Measurements on unstrained Cu3Sn (Cmcm) find a band gap of 0 eV (metallic, no gap).
Task: estimate the DFT-PBEsol result for Cu3Sn (P63/mmc) (+3% uniaxial strain along [1-100], other dimensions held).
Answer: calculated bandgap energy 0.00 eV

Q: What does DFT (LDA) give for GeSi3C3Sn (Cm) (+2.25% biaxial strain parallel to (001))?
A: The calculated bandgap energy is 0.00 eV.

Task: estimate the DFT-PBE result for ZrNiSi2 (Pmn2_1) (-0.75% biaxial strain parallel to (100)).
Answer: calculated bandgap energy 0.00 eV

Task: estimate the MS2 result for Li4TiCO6 (C2) (-2% biaxial strain parallel to (001)).
Answer: calculated bandgap energy 4.72 eV

Task: estimate the DFT-PBEsol result for IrCu2 (P-3m1) (-1.5% biaxial strain parallel to (0001)).
Answer: calculated bandgap energy 0.00 eV

When TiO2 (anatase, I41/amd) is measured, the band gap is 3.3 eV (approximate value).
Q: What does HSE03 give for titanium dioxide (P3_221)?
A: The calculated bandgap energy is 4.66 eV.

Q: What does PBE0@PBE give for Mg2Sn2GeO8 (C2/m)?
A: The calculated bandgap energy is 4.28 eV.

Task: estimate the HSE06@PBE result for TaNbO5 (I4mm).
Answer: calculated bandgap energy 3.15 eV

Q: What does TPSS give for WMoP3Sb (Cm)?
A: The calculated bandgap energy is 0.00 eV.

Q: What does DFT-PBEsol give for a two-dimensional structure of BiSbTe3?
A: The calculated bandgap energy is 0.69 eV.

Task: estimate the DFT (LDA) result for K3NbO8 (I-42m).
Answer: calculated bandgap energy 2.70 eV

Task: estimate the DFT (LDA) result for FeNiB2 (Pmn2_1) (uniaxially strained by +0.75% along [100]).
Answer: calculated bandgap energy 0.00 eV

Q: What does DFT-PBEsol give for Ti3Mo2Cu5 (P3m1) (at 15 gigapascals)?
A: The calculated bandgap energy is 0.00 eV.

Q: What does HSE06@PBE give for SnGeSi4N8 (Pm) ((001) biaxial strain, ε_∥ = +3%, ε_⊥ = 0)?
A: The calculated bandgap energy is 3.55 eV.

In experiments on RbCl (Fm-3m) at ambient pressure, the band gap is 8.3 eV.
Q: What does DFT (r2SCAN) give for B1 rubidium chloride (at 6 gigapascals)?
A: The calculated bandgap energy is 6.31 eV.

Task: estimate the MS2 result for LaYGa2O6 (R32) (at 15 GPa).
Answer: calculated bandgap energy 4.58 eV

Task: estimate the SCAN result for RhAuPb4 (I422) (+2% biaxial strain parallel to (001)).
Answer: calculated bandgap energy 0.00 eV

When LaIr5 (P6/mmm) is measured, the band gap is 0 eV (D2d, a metal, no gap).
Q: What does LAK give for LaIr5 (P6/mmm)?
A: The calculated bandgap energy is 0.00 eV.

Task: estimate the DFT-PBEsol result for WRe (Pm-3m).
Answer: calculated bandgap energy 0.00 eV

Task: estimate the hybrid DFT (HSE06) result for monoclinic cesium dihydrogen phosphate (P2_1/m) (uniaxially strained by -4.5% along [001]).
Answer: calculated bandgap energy 7.17 eV

Task: estimate the hybrid DFT (HSE06) result for PZT 50/50 (Amm2).
Answer: calculated bandgap energy 3.33 eV

Task: estimate the PBE+D3(BJ) result for NiVS4 (P-6m2).
Answer: calculated bandgap energy 0.00 eV

In the lab, HgS (P3121) shows a band gap of 2.1 eV (red form).
Q: What does hybrid DFT (HSE06) give for mercury sulfide (P6_3mc)?
A: The calculated bandgap energy is 0.48 eV.

Q: What does DFT-PBE give for CdHg5Te6 (C2) (+1% biaxial strain parallel to (001))?
A: The calculated bandgap energy is 0.61 eV.

Task: estimate the HSE06@PBE result for SrAl2HfO6 (P4/mmm) (at 5 gigapascals).
Answer: calculated bandgap energy 3.98 eV

Task: estimate the DFT-PBEsol result for PtCo2NiB4 (Pm) (-1% biaxial strain parallel to (100)).
Answer: calculated bandgap energy 0.00 eV

Task: estimate the PBE0 result for CsRbCl2 (P-3m1) (+2% biaxial strain parallel to (0001)).
Answer: calculated bandgap energy 6.94 eV

Q: What does DFT-PBE give for Ge2ZrO6 (Immm) (on the lattice of Hf2ZrO6)?
A: The calculated bandgap energy is 0.00 eV.

Task: estimate the PBE0 result for AgCuCl2 (P3m1) ((0001) biaxial strain, ε_∥ = +2.4%, ε_⊥ = 0).
Answer: calculated bandgap energy 2.77 eV

In the lab, MoAl3 (phase not stated) shows a band gap of 0 eV (metallic, no gap).
Q: What does revPBE give for MoAl3 (I4/mmm)?
A: The calculated bandgap energy is 0.00 eV.

When unstrained SiC (6H, P63mc) is measured, the band gap is 2.86 eV (300 K).
Task: estimate the DFT-PBEsol result for 6H-silicon carbide (P6_3mc) (+1% biaxial strain parallel to (0001)).
Answer: calculated bandgap energy 1.87 eV

Task: estimate the hybrid DFT (HSE06) result for NbTe (P63/mmc).
Answer: calculated bandgap energy 0.00 eV